Sn3Zn2CdS3Se3 [Cm] by r2SCAN meta-GGA => V/N 27.2 Å³ per atom
ZrSeTe [C2/m] by r2SCAN+D3(BJ) => V/N 28.5 Å³ per atom
Y4N2STe2 [C2/m], -1.6% strain applied along the [001] axis by HSE06 hybrid DFT => V/N 23.9 Å³ per atom
Al6N2P3As [P3m1] by r2SCAN meta-GGA => V/N 17.2 Å³ per atom
La3Al2In4 [C2/m] by r2SCAN meta-GGA => V/N 27.0 Å³ per atom
C6H16ClIN2Zn [C2/c], P = 2 GPa by rVV10 => V/N 9.4 Å³ per atom [observed: C6H16ClIN2Zn (C2/c) at ambient pressure: volume = 10.90 Å³/atom (100 K, diffraction)]
In2B2Al3As7 [R3m] by PET-OMat-S (machine-learned potential) => V/N 22.4 Å³ per atom
CaK2Se2 [P-3m1], ε_biax = +0.8% in the (10-10) plane by r2SCAN meta-GGA => V/N 31.8 Å³ per atom
Sr4Sn3O10 [I4/mmm], +0.8% biaxial strain in the (100) plane by rigid-ion Morse (force field) => V/N 14.3 Å³ per atom
ScBi3Se2Te4 [Imm2] by PET-MAD-S 1.6 (machine-learned potential) => V/N 31.3 Å³ per atom
GaAlN2 [P-3m1] by MACE-MPA-0+D3(BJ) (machine-learned potential) => V/N 10.4 Å³ per atom
TiMn4Al [F-43m] by rSCAN => V/N 12.0 Å³ per atom